{"compound": "HfZr₃S₈", "space_group": "Amm2, no. 38", "method": "SevenNet-0 (machine-learned potential)", "remark": "without LO-TO splitting", "maximum zone-center phonon frequency (no LO-TO splitting) [cm⁻¹]": 317}
{"compound": "GeSiO₄", "space_group": "Cmmm, no. 65", "method": "PET-OMat-S (machine-learned potential)", "remark": "without LO-TO splitting", "maximum zone-center phonon frequency (no LO-TO splitting) [cm⁻¹]": 840}
{"compound": "CsKBr₂", "space_group": "P-3m1, no. 164", "method": "PBEsol", "remark": "without LO-TO splitting", "maximum zone-center phonon frequency (no LO-TO splitting) [cm⁻¹]": 123}
{"compound": "ceria (CeO₂)", "measured": "highest zone-centre phonon = 465 cm⁻¹ (fluorite)", "method": "PBE+D3(BJ)", "remark": "without LO-TO splitting", "maximum zone-center phonon frequency (no LO-TO splitting) [cm⁻¹]": 409}
{"compound": "InGaAsBi", "space_group": "Pmm2", "method": "PET-OMAD-S (machine-learned potential)", "remark": "without LO-TO splitting", "maximum zone-center phonon frequency (no LO-TO splitting) [cm⁻¹]": 210}
{"compound": "YScGaN3", "space_group": "I4mm", "method": "MACE-MPA-0 (machine-learned potential)", "remark": "without LO-TO splitting", "maximum zone-center phonon frequency (no LO-TO splitting) [cm⁻¹]": 574}
{"compound": "GeSc₂SeTe₃", "space_group": "Imm2, no. 44", "method": "PET-OMat-S (machine-learned potential)", "remark": "without LO-TO splitting", "maximum zone-center phonon frequency (no LO-TO splitting) [cm⁻¹]": 222}
{"compound": "rhombohedral LaAlO₃", "space_group": "R-3c, no. 167", "system": "under 12 GPa", "method": "PBEsol", "remark": "without LO-TO splitting", "maximum zone-center phonon frequency (no LO-TO splitting) [cm⁻¹]": 823}
{"compound": "Na3Cl2I", "space_group": "P-3m1", "method": "LDA", "remark": "without LO-TO splitting", "maximum zone-center phonon frequency (no LO-TO splitting) [cm⁻¹]": 225}
{"compound": "t-Te", "system": "ε_biax = -1.5% in the (10-10) plane", "measured": "unstrained Te (crystalline tellurium, P3121): highest zone-centre phonon = 142 cm⁻¹ (Raman scattering)", "method": "r2SCAN+D4", "remark": "without LO-TO splitting", "maximum zone-center phonon frequency (no LO-TO splitting) [cm⁻¹]": 142}
{"compound": "CuAu-ordered Ga2SbAs", "space_group": "P-4m2", "system": "+2.25% biaxial strain in the (100) plane", "method": "PW91", "remark": "without LO-TO splitting", "maximum zone-center phonon frequency (no LO-TO splitting) [cm⁻¹]": 226}
{"compound": "ZnHgTe₂", "space_group": "R3m, no. 160", "system": "ε_biax = -1% in the (0001) plane", "method": "PET-OMAD-S (machine-learned potential)", "remark": "without LO-TO splitting", "maximum zone-center phonon frequency (no LO-TO splitting) [cm⁻¹]": 175}